DFT results

DFT-LDA predicts that a neutral N vacancy (next to 3 Ta and 3 W) in TiTaWN3 in P3m1 (24-atom cell) has a mean density of states in a window of roughly ±0.4 eV centred on E_F of 0.487 states/eV per atom.
DFT (PBE) gives cobalt distannide (CoSn2) in I4/mcm (remark: doubtful: it includes the strain energy of another functional's geometry) a ΔH_f of -0.04 eV atom⁻¹.
PBE+D3(BJ) predicts that a substitutional Ge impurity at the Al site (GeAl) (site 2 of 2) in defect chalcopyrite zinc aluminum selenide (dopant: Ge, 25%) has a theoretical max. energy gap near E_F of 0.823 eV and a theoretical ε(lowest unoccupied) − ε(highest occupied) of 0.000 eV. Measurements on undoped ZnAl2Se4 (I-4) find a band gap of 3.52 eV (13 K, optical energy gap).
HSEsol gives the (11-20) SnMgSSe surface in R3m (slab thickness = 7.8 Å) an EA of 3.20 eV.
DFT (PBE) predicts that the (110) surface of zinc-blende InP in F-43m (16.6 Å film) (remark: doubtful: it includes the strain energy of another functional's geometry) has a specific surface energy of 0.63 J m⁻². As measured, the (110) surface of InP (F-43m) has a surface energy of 0.86 J/m² (single crystal, (110) face, indentation bend fracture).
DFT-LDA gives a substitutional Ge impurity at the Sb site (GeSb) in cubic aluminum antimonide (1/16 substitution) (remark: doubtful: it includes the strain energy of another functional's geometry) a substitutional energy of 0.76 eV.
DFT (PBEsol) predicts that a (0 1 0)-oriented surface of hafnium zirconium nitride (HfZrN2) in C2/m (slab thickness = 8.0 Å) has an electron work function of 3.32 eV.
DFT-LDA gives W5S4Se2Te4 in Cm a theoretical max. energy gap near E_F of 0.851 eV and a theoretical ε(lowest unoccupied) − ε(highest occupied) of 0.851 eV.
DFT (PBE) gives Ti2GaAl intermetallic in P4/mmm a mean density of states in a window of roughly ±0.2 eV centred on E_F of 0.813 states/eV per atom.
DFT (PBE) gives Sn3Ge4SiC2 in Cm a volume of 21.2 Å³/atom.
DFT (PBE) gives Fe7NiB4 in Amm2 an average distance from Fe to its 15 nearest neighbors of 2.487 Å.
DFT (PBEsol) predicts that the (001) surface of FeSb2 in Pnnm (6.2 Å film) (remark: doubtful) has a mean density of states in a window of roughly ±0.2 eV centred on E_F of 0.912 states/eV per atom.
DFT (PBEsol) gives Sb substituting for Mo in 2H-MoSe2 in P63/mmc (1 in 8) (remark: doubtful: the moment doesn't fit the electron count, so bands are partly filled on this k-mesh) a total spin moment m_s of the cell of 0.817 μ_B and a highest spin magnetic moment among all atomic sites of 0.262 μ_B.
DFT (PBEsol) gives 211 MAX phase vanadium aluminum carbide a mean density of states in a window of roughly ±0.2 eV centred on E_F of 0.551 states/eV per atom.
DFT-LDA predicts that cubic strontium stannate has a volume of 13.1 Å³/atom. Experimentally, SrSnO3 (Pnma) has a volume of 13.13 Å³/atom (diffraction).
DFT (PBE) predicts that the (110) surface of Na2CoFeF6 in C2/m (8.9 Å film) has an average nearest-neighbour interatomic distance of 2.041 Å, a film thickness measured between the outermost atomic centers of 7.979 Å and a closest atom–atom distance of 1.891 Å.
RPBE predicts that a (11-20)-oriented surface of copper indium telluride (CuInTe2) in P3m1 (slab thickness = 4.4 Å) has an EA of 3.64 eV.
DFT-LDA gives a substitutional N impurity at the O site (NO) (site 3 of 3) in tantala (Ta2O5) in Cmmm (dopant: N, 20%) an a of 3.778 Å, a unit cell dimension b of 13.15 Å, a c lattice constant of 3.855 Å, a mean distance between the dopant and its 2 nearest neighbours of 1.908 Å and a relative change in volume per atom of 1.951 %.
DFT (PBEsol) predicts that a (0 1 0)-oriented surface of Ni3AgZn4 intermetallic in Cmmm (slab thickness = 18.0 Å) has a mean density of states in a window of roughly ±0.2 eV centred on E_F of 0.426 states/eV per atom.
PBE+D3(BJ) gives a 2D sheet of TiHfS2Se2 in Pm (2-layer-thick film) an average nearest-neighbour interatomic distance of 2.493 Å, a thickness d from the bottommost to the topmost atom of 9.082 Å and an avg. interlayer spacing of 5.894 Å.
LDA (VWN) predicts that GeSiO4 in Cmmm has a theoretical VBM–CBM gap of 3.14 eV.
DFT (PBE) predicts that the (110) surface of zinc-blende BP in F-43m (11.3 Å film) has a specific surface energy of 1.96 J m⁻².
DFT (PBEsol) predicts that a (11-20)-oriented surface of magnesium zinc oxide (MgZnO2) in P3m1 (slab thickness = 6.5 Å) has an EA of 3.59 eV.
revPBE gives a 2D sheet of dichromium pentoxide (Cr2O5) in Pmmn (1 layer thick) (remark: doubtful) an EA of 5.82 eV.
revTPSS predicts that PbSi2Ge3 in P1 has a mean density of states in a window of roughly ±0.4 eV centred on E_F of 0.092 states/eV per atom.
DFT (PBEsol) gives the (0 0 1) MgGeO2 surface in Pnma (slab thickness = 5.0 Å) a specific surface energy of 0.50 J m⁻².
PBE+D3(BJ) predicts that the (1 0 0) SnSiO4 surface in I-4 (slab thickness = 5.3 Å) has an E_vac − E_VBM of 7.75 eV.
DFT (PBEsol) gives Ge substituting for Si (site 3 of 6) in Ti2ZrNbSi8 in Cm (1 in 32) an a of 7.121 Å, a unit cell dimension b of 7.198 Å, a c lattice constant of 7.120 Å, a mean distance between the dopant and its 6 nearest neighbours of 2.554 Å and a relative change in volume per atom of 0.381 %.
PBE+D3 gives a 2D sheet of Bi3SbTe6 in Pm (1 layer thick) (remark: doubtful) an EA of 4.34 eV.
DFT (PBEsol) predicts that the (0 1 0) Cd5SeTe4 surface in R3m (slab thickness = 6.8 Å) has an E_vac − E_VBM of 5.31 eV.
DFT (r2SCAN) gives the (1 0 0) In5P3As2 surface in I-4m2 (slab thickness = 8.4 Å) an E_vac − E_VBM of 5.30 eV.
DFT (PBE) predicts that neutral interstitial N (N_i) in scandium indium nitride (Sc3InN4) in I4/mmm (periodic cell with 32 atoms) has a total spin moment m_s of the cell of 1 μ_B and a highest spin magnetic moment among all atomic sites of 0.236 μ_B.